HfTa3N4 (space group R-3m) (at 2 GPa) was studied in PBE, where its atomic volume equals 11 Å³ per atom.
MgTi4O8 (space group R-3m) (-1.6% biaxial strain in the (0001) plane) was studied in r2SCAN, where its lattice strain perpendicular to the (0001) planes equals 1.125 %.
Within EAM (force field), CuZr (space group Cm) (+1.2% biaxial strain in the (100) plane) (remark: doubtful: it relaxed to a cell whose proportions differ from the given one's by over 8%) is found to have a ΔE vs. the undeformed cell of 2.588 meV atom⁻¹ and an average of the two in-plane principal stresses (tension taken as positive) of 1.940 GPa.
Ga4PAs3 (space group R3m) (+1% biaxial strain in the (0001) plane) was studied in PET-OMat-S (machine-learned potential), where its ΔE vs. the undeformed cell equals 2.149 meV atom⁻¹ and its average of the two in-plane principal stresses (tension taken as positive) equals 1.446 GPa.
Cs<sub>2</sub>GeCl<sub>6</sub> (space group Fm-3m) (-2.25% biaxial strain in the (001) plane, other dimensions held) was studied in PBE, where its softest optical mode frequency at q = 0 (negative if unstable) equals 51.54 cm^-1.
Within SevenNet-0 (machine-learned potential), MgMnTe<sub>4</sub> (space group P2<sub>1</sub>/c) is found to have an atomic volume of 28 Å³ per atom.
Within MACE-MPA-0+D3(BJ) (machine-learned potential), ordered W<sub>0.5</sub>Mo<sub>0.5</sub>SeTe (space group P3m1) (-1.6% uniaxial strain along [1-100]) is found to have a ΔE vs. the undeformed cell of 2.345 meV atom⁻¹ and a uniaxial stress (tension positive) of -2.083 GPa.
In<sub>3</sub>Ga<sub>2</sub>AlAs<sub>6</sub> (space group P3m1) was studied in PBE, where its ΔH<sub>f</sub> equals -0.3 eV/atom.
SnSi6C7 (space group R3m) (-2% biaxial strain in the (11-20) plane) was studied in GFN1-xTB (tight binding), where its orientationally averaged effective hole mass (harmonic average) equals 2.906 m0.
Within LDA, MgZn<sub>2</sub>S<sub>3</sub> (space group Cc) (+3.6% shear strain between [001] and [010]) is found to have an electron effective mass of 0.20 m0.
TbCoNiP<sub>3</sub> (space group I4/mmm) was studied in PBE, where its a equals 3.920 angstrom and its cell parameter along the c axis equals 22.47 angstrom.
LuYTa2O8 (space group C2) was studied in r2SCAN, where its ΔH<sub>f</sub> equals -3.5 eV/atom.
Within LDA, Ca2TiSnO6 (space group Fm-3m) (remark: doubtful) is found to have an orientationally averaged effective hole mass (harmonic average) of 1.052 m0.
Within MACE-MPA-0 (machine-learned potential), K<sub>2</sub>CdSe<sub>2</sub>O<sub>6</sub> (space group R-3m) is found to have a ΔH<sub>f</sub> of -1.4 eV/atom.
Within BLYP+D3(BJ), moschelite (HgI) (-0.75% uniaxial strain along [100]) (remark: doubtful: the gap is so narrow that the bands may be inverted) is found to have an electron effective mass of 0.13 m0.
Si2CGe (space group P3m1) was studied in rev-vdW-DF2, where its a equals 3.038 angstrom, its cell parameter along the c axis equals 22.19 angstrom, its calculated density equals 3.955 g/cm3 and its average nearest-neighbor distance equals 2.172 angstrom.
Within PET-OMAD-S (machine-learned potential), SnSi<sub>2</sub>C<sub>3</sub> (space group P3m1) (-3% biaxial strain in the (0001) plane) is found to have a ΔE vs. the undeformed cell of 30.62 meV atom⁻¹ and an average of the two in-plane principal stresses (tension taken as positive) of -13.82 GPa.
HfIrGe<sub>2</sub>Si<sub>2</sub> (space group C2) (at 5 GPa) was studied in PBEsol, where its atomic volume equals 15 Å³ per atom.
Ca<sub>3</sub>PAs (space group Pmm2) was studied in HSE06, where its calculated direct gap E<sub>g</sub>,dir equals 2.167 eV.
β-AgBiSe<sub>2</sub> was studied in LDA, where its atomic volume equals 23 Å³ per atom. In experiments on it, the volume is 24.77 Å³/atom (diffraction).
Within HSE06@PBE, a 2D form of ordered InTe<sub>0.5</sub>Se<sub>0.5</sub> (-2% biaxial strain in its plane) is found to have a calculated E<sub>gap</sub> of 1.7 eV.
ordered HfSe<sub>1.5</sub>Te<sub>0.5</sub> (space group P2<sub>1</sub>/m) was studied in rSCAN (remark: doubtful: it includes the strain energy of another functional's geometry), where its ΔH<sub>f</sub> equals -1.4 eV/atom.
Within PET-OMAD-S+D3(BJ) (machine-learned potential), In<sub>2</sub>GaN<sub>3</sub> (space group Imm2) is found to have an atomic volume of 14 Å³ per atom.
Within PBEsol, TiSiO<sub>4</sub> (space group P2) (remark: doubtful) is found to have an orientationally averaged effective hole mass (harmonic average) of 2.249 m0.